DFT results

* Zn2CdMgO4(11-20) (P3m1, #156), t_film = 5.0 Å: LDA calculated bandgap energy 1.45 eV
* B2 CuPd (Pm-3m, #221): WC calculated bandgap energy 0.00 eV [observed: band gap 0 eV (metallic, no gap)]
* beta-InSe, ultrathin sheet, 3 ML: LDA (VWN) calculated bandgap energy 0.63 eV [observed: InSe (P63/mmc): band gap 1.34 eV (as the energy of the lowest free exciton, at 17 K, by optical absorption, on a single crystal)]
* SnAg2BaSe4 (I222, #23): r2SCAN+rVV10 calculated bandgap energy 0.46 eV [observed: band gap 1.42 eV (298 K, diffuse reflectance)]
* PbHCl (P63/mmc), (11-20) surface, 7.8 Å film: PBEsol calculated bandgap energy 0.86 eV
* SnGeSSe (Pm, #6), ultrathin sheet, 2 ML: HSE06@PBE calculated bandgap energy 1.28 eV
* LiCl, film with its surfaces parallel to the (110) planes, about 7 Å thick, with silver in place of the outermost lithium: r²SCAN calculated bandgap energy 2.46 eV
* SC16 GaAs(110), t_film = 12.2 Å: HSE06 calculated bandgap energy 0.76 eV [observed: GaAs (phase not stated): band gap 1.5 eV (single crystal, (110) face, n-type, tunneling gap at clean surface region, scanning tunneling spectroscopy)]
* Ta2NbVO10 (Pm): HSE06 calculated bandgap energy 2.79 eV
* NbLuO4(110) (I41/amd, #141), t_film = 10.1 Å: PBE calculated bandgap energy 3.69 eV
* AgAu6(001) (C2/m, #12), t_film = 12.7 Å: PBEsol calculated bandgap energy 0.00 eV
* HgMg2SeTe2 (Imm2), (100) surface, 4.5 Å film: HSE06@PBE calculated bandgap energy 2.61 eV
* Ti2Hf, film with its surfaces parallel to the (100) planes, parent-cubic {111} orientation, thickness of about 7 Å, with replacement of the outermost titanium by tantalum: LDA calculated bandgap energy 0.00 eV
* BaSrO2 (P4/mmm), (110) surface, 5.4 Å film: PBE0@PBE calculated bandgap energy 3.65 eV
* GaInSc2Mg2C4 (I-42m, #121): PBE calculated bandgap energy 0.34 eV
* TaFeSe4 (Cm, #8): PBE+D3(BJ) calculated bandgap energy 0.00 eV